DFT results

KHCl2 (I4/mcm) was studied in r2SCAN+rVV10, where its volume equals 22.5 Å^3/atom.

AlHf₃C (Cmcm) was studied in DFT (PBEsol), where its density of electronic states g(E) within roughly 0.2 eV on either side of the Fermi level equals 0.579 states/eV per atom.

Within DFT (r2SCAN), NiPd₄Ru₄ (I4/mmm) (+3% uniaxial strain along [001]) (remark: doubtful: two programs disagree under PBEsol) is found to have an imaginary refractive index (589 nm) of 5.699.

Li2HgSiSe4 (Ama2) was studied in LAK (remark: doubtful: it includes the strain energy of another functional's geometry), where its formation energy equals -0.76 eV per atom.

LaSbS (P4/nmm) was studied in DFT (r2SCAN) (remark: doubtful), where its density of electronic states g(E) within roughly 0.4 eV on either side of the Fermi level equals 0.082 states/eV per atom.

Within MS-B86bl, Nb3Rh (Pm-3n) is found to have a density of electronic states g(E) within roughly 0.2 eV on either side of the Fermi level of 0.708 states/eV per atom.

Within DFT (PBEsol), ilmenite-type SnZnO₃ (+0.5% uniaxial strain along [0001]) is found to have a directionally averaged hole effective mass (harmonic mean) of 2.485 m₀, an E_strain of 0.103 meV atom⁻¹ and a uniaxial stress (tension positive) of 0.836 GPa.

Within PET-OMat-S (machine-learned potential), Zr₂N₂Te (Immm) (+3% biaxial strain in the (001) plane) is found to have a volume of 20.6 Å^3/atom.

Within SevenNet-0 (machine-learned potential), PbSrGe₂O₆ (Fm3̄m) (+1.5% uniaxial strain along [111]) is found to have an E_strain of 2.294 meV atom⁻¹ and a uniaxial stress (tension positive) of 4.173 GPa.

Within DFT (PBEsol), C16H30Si2 (P-1) (at 2 GPa) (remark: doubtful) is found to have an electron band mass of 3.56 m₀.

inverse perovskite SnCa₃O (+0.75% uniaxial strain along [111]) was studied in hybrid DFT (HSE06), where its volume equals 22.7 Å^3/atom. When unstrained SnCa3O (Pm-3m) is measured, the volume is 22.59 Å³/atom (diffraction).

Within hybrid DFT (HSE06), Sr2SnPbO6 (C2/m) is found to have a calculated band-gap energy of 2.06 eV.

Within DFT (r2SCAN), Ga₃In₅As₅Sb₃ (R3m) (+2.4% biaxial strain in the (0001) plane, other dimensions held) is found to have an E_strain of 12.97 meV atom⁻¹ and a half-trace of the in-plane stress tensor (compression negative) of 2.780 GPa.

Within GAM, WMoTl₂PbO₈ (R3m) is found to have a calculated lowest direct band-gap energy E_dir of 3.548 eV.

MgCa₃Ge₄O₁₂ (Pm) was studied in DFT (PBEsol), where its electron band mass equals 0.49 m₀.

Within DFT (r2SCAN), RuZr₆C (P1̄) (on the lattice of Zr6RuO) is found to have a density of electronic states g(E) within roughly 0.2 eV on either side of the Fermi level of 0.671 states/eV per atom.